* O vacancy near the SiO2/4H-SiC(11-20) interface, 0.6 Å into the amorphous SiO2 from interface 2, at a site bonded to 1 C + 1 Si: HSE06 (remark: one site in one model; one charge is only metastable; this method missed its lab check) transition level above valence band of 4H-SiC (+2/+1) -0.31 eV, transition level below conduction band of 4H-SiC (+2/+1) 3.45 eV, transition level above valence band of amorphous SiO2 (+2/+1) 1.81 eV, transition level below conduction band of amorphous SiO2 (+2/+1) 5.66 eV
* the gas-phase dissociative ionization e⁻ + V(SH)2 → V(SH) + SH⁺ + 2 e⁻: CCSD(T)//ωB97X-D3(BJ) (remark: not checked against measurements) thermochemical threshold energy at 0 K 13.91 eV
* substitution of NH3 for H2O in aqueous [Co(NH3)4(H2O)2]²⁺ to form [Co(NH3)5(H2O)]²⁺: LC-ωPBE-D3(BJ)/SMD//B3LYP-D4 with no outer waters (remark: the same calculation in ωB97M-V/SMD missed its lab check; the method's mean absolute error on like measurements is 8.8 log units) log10 of the binding constant at 25 °C 3.6
* InN(0001) with H background coverage around the reaction site, reaction Al(CH3)3(g) + NH2* → NH(Al(CH3)2)* + CH4(g) (exchange with a surface group; the two bonds swap partners) at a surface In atom, H on three top atoms in four, a neighbouring In bears H, 1.30 nm² cell: HSE06-D3(BJ)//r2SCAN+rVV10 (remark: not checked against measurements; other bonds change too; the surface rearranged as it relaxed) activation barrier (from the start of the path) 1.84 eV, transition-state energy (relative to the separated reactants) -0.31 eV, reverse barrier (from the adsorbed products) 1.19 eV
* the reaction MoO(HCl)(NH)* → MoO(NH)* + HCl* on Mo/N-terminated β-Mo2N(001): optB88-vdW//rev-vdW-DF2 (remark: this method puts whole depositions too far uphill) reaction energy (each species adsorbed separately) -0.12 eV
* rutile (100) TiO2/GeO2 SL, 3 and 3 cation planes in turn, stress-free, space group P2/m, the ideal rutile cell's axes: PBEsol on r2SCAN+rVV10 geometries (remark: not checked against measurements) mean Born effective charge of Ti along a 4.77 e, mean Born effective charge of Ti along b 5.62 e, mean Born effective charge of Ti along c 7.65 e, mean Born effective charge of Ge along a 5.16 e, mean Born effective charge of Ge along b 4.46 e, mean Born effective charge of Ge along c 4.46 e
* decomposition of adsorbed SiOC(CH3)(CHC(CH3)(O)) to adsorbed acetylacetonate and adsorbed atomic silicon on the (110) surface of molybdenum, acac: acetylacetonate: r2SCAN+rVV10//rev-vdW-DF2 (remark: not checked against measurements) reaction energy (each species adsorbed separately) -1.09 eV
* nitrogen substituting for oxygen together with added hydrogen near the amorphous HfO2/amorphous InGaZn4O7 interface, 2.7 Å into the amorphous InGaZn4O7 from interface 1: HSE06 (remark: one site in one model; the passivant doesn't stay bonded at the defect; its depth differs with its charge; this method missed its lab check) isotropic N-14 hyperfine coupling of the atom with the most spin (charge state +3) 38.0 MHz
* the reaction Ru(chd)(CO)3* + O* → Ru(cyclo[CH2CHCHCHCHCH])(CO)3* + OH* on Ru(10-11), chd: 1,3-cyclohexadiene: optB88-vdW//rev-vdW-DF2 (remark: the same calculation in rev-vdW-DF2 missed its lab check; a lower path, on which other bonds change too, may exist) activation barrier from the separately adsorbed reactants 1.62 eV
* aqueous [Zn(NH3)3(H2O)3]²⁺, octahedral, singlet: B3LYP-D4/C-PCM with 12 explicit outer waters mean bond length from Zn to ammonia 2.142 Å, mean bond length from Zn to water 2.227 Å, number of hydrogen bonds donated to the outer waters 7, number of hydrogen bonds accepted from the outer waters 2
* Ge, interstitial C, at the measured lattice, charge +1, C2v symmetry, local vibrational mode: the 2nd highest of 2: PBEsol harmonic wavenumber (64-site cell, one k-point) 757 cm-1
* gaseous CF3CCCF2CF2: ωB97M-V//ωB97X-D3(BJ) (remark: not checked against measurements) adiabatic ionization energy 8.85 eV
* indium–mercury neutral-atom pair in isolation, lowest electronic state found, head-on collision, by centre-of-mass energy: scalar-relativistic CCSD(T) (remark: not checked against measurements) distance of closest approach (at 1 eV) 2.317 Å, distance of closest approach (at 3 eV) 2.101 Å, distance of closest approach (at 10 eV) 1.830 Å, distance of closest approach (at 30 eV) 1.572 Å, distance of closest approach (at 100 eV) 1.286 Å, distance of closest approach (at 300 eV) 1.024 Å
* the aqueous cleavage of the Hf-O bond of Hf(OH)2F-OHf(OH)3 (a cluster model of HfO2) by water, 3 further explicit waters, in pure water, hydrolysis: ωB97M-V/C-PCM//B3LYP-D4 (remark: this method missed its lab check; the metal has fewer neighbors than in many solids, so may react far more easily than its film; the metal may hold too few waters; ωB97M-V's barriers on metals are below measured ones; forms with a further bridge, which can be much lower, were left out) Gibbs energy barrier at 25 °C (largest rise from the reactants or any minimum reached first) 69.3 kJ/mol, log10 of the Eyring rate per bond in s⁻¹ (25 °C, in pure water) 0.7
* yttrium and titanium co-doped monoclinic Hf0.5Zr0.5O2 (P21/c) on 6.25% and 3.12% of cation sites respectively, with 1.56% of O sites vacant for charge compensation, stress-free, one quasi-random Zr15Hf14Y2TiO63 cell: r2SCAN+rVV10 (remark: not checked against measurements) Hill bulk modulus 180 GPa, Hill shear modulus 93 GPa
* carbon–thallium neutral-atom pair in isolation, lowest electronic state found, head-on collision, by centre-of-mass energy: scalar-relativistic Hartree-Fock (remark: not checked against measurements; lacks spin-orbit coupling, which matters here) distance of closest approach (at 1 eV) 1.751 Å, distance of closest approach (at 3 eV) 1.641 Å, distance of closest approach (at 10 eV) 1.424 Å, distance of closest approach (at 30 eV) 1.166 Å, distance of closest approach (at 100 eV) 0.892 Å
* LiPd (P-6m2, hexagonal): RPBE lattice constant a 2.831 Å, lattice constant c 4.214 Å [observed: a = 2.767, c = 4.149 Å (diffraction)]
* gaseous AlCl3(NMe3), name: trichloro(trimethylamine)aluminium: ωB97X-D3(BJ) Al-Cl distance (center to ligand) 2.115 Å, Al-N distance 1.994 Å, Cl-Al-Cl angle 115 degrees, Cl-Al-N angle 104 degrees
* Hf2Ni3Si4 (Cmce), r2SCAN structure, axes a < c < b: HSE06 product ρλ of resistivity and mean free path (constant mean free path, along a) 14.4 ×10⁻¹⁶ Ω m², product ρλ of resistivity and mean free path (constant mean free path, along b) 39.1 ×10⁻¹⁶ Ω m², product ρλ of resistivity and mean free path (constant mean free path, along c) 18.0 ×10⁻¹⁶ Ω m², product ρλ of resistivity and mean free path (constant mean free path, from the conductivity's mean over directions) 19.9 ×10⁻¹⁶ Ω m²
* OH-terminated amorphous HfO2 (6.7 OH nm⁻²), H2 adsorbed on a full inhibitor layer of bis(dimethylamino)dimethylsilane (bound by SiMe2(NMe2)2 + H* → SiC4H12N* + C2H7N; 1.7 per nm²), 1.19 nm² cell, gas at 10 Pa: transition-state theory on optB88-vdW//r2SCAN+rVV10 (remark: r2SCAN+rVV10 missed its lab check on layers' densities and losses; one patch of a glass that a learned potential made) log10 of the equilibrium fractional coverage by the intact molecule, ignoring reactions (250 °C) -6.7
* In-Ga-Zn oxide (amorphous, 5:1:3 metal atomic ratio), Zn atom (bonded to 5 O; to 4 O without the defect; 2.41 Å from the defect) at interstitial H (charge -1; as a hydroxyl; nearest metals Zn at 2.4 Å, In at 2.6 Å, In at 2.7 Å, In at 2.7 Å and In at 2.8 Å): r2SCAN (remark: such values missed their lab check; a learned potential made the glass; it may ionize in a larger cell; metals trap two of the electrons, and in HSE06 such forms are almost never as stable as charge +1) quadrupole coupling C_Q of ⁶⁷Zn 18.9 MHz, field-gradient asymmetry η 0.61
* supported Ru_6 cluster on bare TiN(111), Ti-terminated, unreacted with the surface: PBEsol (remark: the same calculation in r2SCAN+rVV10 missed its lab check; a much lower form may have been missed; a larger cell may hold a lower, longer shape; the slab's magnetism may be an artefact; the heaped form may be barely stable, or a saddle) energy of the heaped or upright form less the flat-lying form 5.09 eV
* 5-layer stack of WSe2 in AbA BcB CaC AbA CaC stacking, sites lettered from the bottom, anions in capitals: rev-vdW-DF2 (remark: not checked against measurements) mean electrostatic potential at layer 2's atoms minus layer 1's (from the bottom) -42.6 mV, mean electrostatic potential at layer 3's atoms minus layer 2's (from the bottom) -53.3 mV, mean electrostatic potential at layer 4's atoms minus layer 3's (from the bottom) -51.5 mV, mean electrostatic potential at layer 5's atoms minus layer 4's (from the bottom) 40.7 mV
* N on O's site in amorphous Ga-Zn oxide (Ga:Zn = 5:1), at an O site originally bonded to Ga at 1.83 Å, Ga at 1.86 Å, Ga at 1.93 Å: HSE06 (remark: a learned potential made the glass; not checked against measurements, and a related check on crystals missed; one site in one model; includes a lasting rearrangement of the glass) transition level above valence band (+1/-1) 1.89 eV
* α-quartz SiO2, As-S pair (As_Si–S_O), charge +1: r2SCAN (remark: such values missed their lab check) initial-state O 1s binding-energy shift from the perfect crystal (one atom 3.7 Å from the defect's centre) 0.65 eV, initial-state O 1s binding-energy shift from the perfect crystal (one atom 3.8 Å from the defect's centre) 0.74 eV
* krypton–indium neutral-atom pair in isolation, lowest electronic state found, relative to the separate atoms: scalar-relativistic r2SCAN (remark: not checked against measurements) interaction energy (0.7 Å apart) 887.8 eV, interaction energy (0.8 Å apart) 544.0 eV, interaction energy (0.9 Å apart) 334.6 eV, interaction energy (1 Å apart) 211.4 eV, interaction energy (1.1 Å apart) 138.1 eV, interaction energy (1.2 Å apart) 92.84 eV
* C2H5-covered Rh(111), 1.01 nm² cell: optB88-vdW//rev-vdW-DF2 mean formation energy per adsorbate (7.0 per nm², against CH4(g) and H2(g)) 1.17 eV, mean formation energy per adsorbate (7.9 per nm², against CH4(g) and H2(g)) 1.36 eV, mean formation energy per adsorbate (8.9 per nm², against CH4(g) and H2(g)) 1.61 eV
* sapphire (Al2O3), Cl-N pair (Cl_O–N_O), charge 0, atom: Al with 4 O at 1.78 to 2.10 Å, 1 N at 1.90 Å and 1 Cl at 2.28 Å, 1.9 Å from the defect: r2SCAN Bader charge of Al (ground state) 2.48 e, change in the Bader charge of Al (from the perfect crystal) -0.03 e
* amorphous InGaZnO4, O atom (bonded to 2 In and 1 Ga; to 3 In and 1 Ga without the defect; 2.91 Å from the defect) at interstitial H (charge -1; as a hydroxyl; nearest metals Zn at 2.4 Å, Ga at 2.6 Å, In at 2.6 Å, In at 2.9 Å and Zn at 3.2 Å): HSE06 on r2SCAN geometries (remark: such values missed their lab check; a learned potential made the glass; it may ionize in a larger cell; metals trap two of the electrons, and in HSE06 such forms are almost never as stable as charge +1; includes a lasting rearrangement of the glass) quadrupole coupling C_Q of ¹⁷O 4.56 MHz
* B at the Σ11 (113)[1-10] symmetric tilt grain boundary in fcc Ir, 1.17 solute atoms per nm²: PBEsol (remark: the same calculation in r2SCAN missed its lab check) segregation energy from its most stable site in bulk Ir (negative if bound) (most stable site) -1.25 eV
* loss of a C atom from CH3C* to the Si-terminated Mo3Si(110) surface, leaving CH3* + C*: r2SCAN+rVV10//rev-vdW-DF2 (remark: not checked against measurements) reaction energy (each species adsorbed separately) 0.78 eV
* a 2-atom Ti cluster on bare AlN(10-10), lowest flat-lying form: r2SCAN+rVV10 shortest Ti-Ti distance within the cluster 2.97 Å, shortest distance to a surface N atom 2.03 Å, net Bader charge on the cluster 1.63 e, net Hirshfeld spin moment on the cluster 3.6 μB, adhesion energy against the free cluster frozen in this shape (positive if bound) 5.88 eV